Ce2Ni7-type La2Ni7: theory against experiment

Debye temperature: calculated: r²SCAN 320 K | expt.: 280 K (hexagonal Ce2Ni7 type, single crystal, calorimetric, relaxation calorimetry)
Density: calculated: r²SCAN 8.66 g/cm³ | expt.: 8.36 g/cm³ (Ce2Ni7 type, X-ray density, X-ray powder diffraction); 8.345 g/cm³ (Ce2Ni7 type, single crystal, 293 K, X-ray density, single-crystal X-ray diffraction)
Net moment: calculated: r²SCAN 0.149 μB/atom | expt.: 0.08556 μB (saturation moment per atom, in a saturating field, 4.2 K, magnetisation extrapolated from high field); 0.06778 μB (saturation moment per atom, polycrystal, in a saturating field, 5 K, magnetisation to 9 T)
Volume: calculated: r²SCAN 14.66 Å³/atom | expt.: 15.21 Å³/atom (diffraction); 15.12 Å³/atom (diffraction)
Formation energy: calculated: r²SCAN -0.257 eV/atom | expt.: -216 kJ/mol, or -0.249 eV/atom (formation enthalpy)